HgLiO in C2/m by HSE => calculated band gap 2.12 eV
TiOs2Si in Fm-3m by r²SCAN => calculated band gap 0.00 eV
VSrO3F in Pnma by HSE => calculated band gap 4.44 eV
chalcopyrite ZnSiN2 by HSE => calculated band gap 4.59 eV
CrNaSe2 in R-3m by r²SCAN+rVV10 => calculated band gap 1.09 eV
RbCaCO3F in P-6m2 by HSE => calculated band gap 6.15 eV
PbC4O4 in C2/m by HSE => calculated band gap 2.39 eV
CsSbF6 in R-3 by DD-r²SCANH with spin-orbit coupling => calculated band gap 11.83 eV
SnHg2S4 in I-4 by HSE => calculated band gap 1.67 eV
SnPtSe in R3 by HSE => calculated band gap 0.87 eV
Tl5S2I in I4/mcm by HSE => calculated band gap 1.13 eV
Tl2O in R-3m by HSE06+D3 => calculated band gap 0.90 eV
Zn2(NH2)F3 in P21/m by r²SCAN+rVV10 => calculated band gap 2.49 eV
LuKS2 in R-3m by HSE => calculated band gap 3.34 eV; vs measured: optical gap = 4.03 eV (at room temperature, by photoluminescence excitation, on Eu-doped single-crystalline platelets)
RbTiF5 in Pmmn by HSE => calculated band gap 6.27 eV
CuCaP in P63/mmc by PBE0 => calculated band gap 1.21 eV; vs measured: CuCaP (hexagonal, planar Cu-P sheets, P63/mmc): band gap = 0.9 eV (film, optical transmission and reflection)
Sc2GaC in P63/mmc by r²SCAN+rVV10 => calculated band gap 0.00 eV
WAg2S4 in I-42m by HSE => calculated band gap 2.11 eV
Ca2NaN in R-3m by r²SCAN+rVV10 => calculated band gap 0.00 eV
AlLiRb2F6 in P63mc by r²SCAN => calculated band gap 8.46 eV
W3O12B2 in P31m by HSE => calculated band gap 3.68 eV
CrW4SiB2 in I4/mcm by r²SCAN => calculated band gap 0.00 eV
CsLuO2 in I-42d by HSE => calculated band gap 4.53 eV
InK3SbAs in Pmc21 by r²SCAN => calculated band gap 0.26 eV
CdPd2H2 in I4/mmm by r²SCAN => calculated band gap 0.00 eV
Rb3SbTe4 in I-43m by HSE => calculated band gap 1.26 eV
Be2VO3F3 in I212121 by r²SCAN => calculated band gap 3.00 eV
Mg2GeO4 in Imma by r²SCAN => calculated band gap 3.80 eV; vs measured: Mg2GeO4 (spinel, Fd-3m): optical gap = 5.1 eV (film, spectroscopic ellipsometry)
CaRbH3 in Pm-3m by HSE => calculated band gap 4.46 eV
CdBa2Se3 in Pnma by HSE => calculated band gap 2.54 eV
NbInPb2O6 in Amm2 by HSE => calculated band gap 4.02 eV
Ag4CuI4Br in I4 by DD-r²SCANH with spin-orbit coupling => calculated band gap 1.89 eV